DFT results

Calculations on Zr4YN4 (space group #12) (slab: large) with r²SCAN (remark: +1.54 eV on another face) yield an E_ads(H) − E_ads(OH) (r²SCAN) of 1.09 eV.

Measurements on As2S3 (P21/c) find a volume of 23.14 Å³/atom (diffraction). With HSE06+D3, we obtain for As2S3 (space group #2) a V/N of 21 Å³/atom.

Calculations on Ga16CdMg7Te16Se16 (space group #5) with HSEsol yield a calculated E_g (with SOC) of 2.11 eV, a ρ_calc of 4.95 g/cc and an energy relative to the most stable decomposition products of 31 meV/atom.

In experiments on Rh2Y (Fd-3m), the volume is 17.29 Å³/atom (diffraction). With r²SCAN+rVV10, we obtain for Rh2Y (space group #194) a V/N of 17 Å³/atom.

With r²SCAN+rVV10, we obtain for Al31AgSb8As24 (space group #160) a shear modulus G of 33 GPa and an elastic modulus (E) of 86 GPa.

Calculations on TaRhO4 (space group #109) with r²SCAN+rVV10 yield a V/N of 11 Å³/atom.

Calculations on Ag8Bi7VF32 (space group I4/mmm) with r²SCAN0 (remark: the magnetic order is undecided) yield a site magnetic moment (max.) of 1.68 μB and a saturation magnetisation μ_0M_s of 0.03 T.

Calculations on RuCrV4 (space group #156) with r²SCAN yield a V/N of 13 Å³/atom.

With DD-RSH-CAM with spin-orbit coupling, we obtain for Ag4SiO4 (space group #86) a calculated energy band gap of 2.5 eV.

Calculations on a Pd7Ca3Si4(112) slab (space group #12) with r²SCAN yield a vacuum work function of 3.8 eV.

Calculations on Zn3Mn9O16 (space group P-4m2) with r²SCAN+U yield a bulk modulus B of 153 GPa.

With r²SCAN, we obtain for AlCuZr (space group #74) a magnetic moment of 0.4 μB per atom.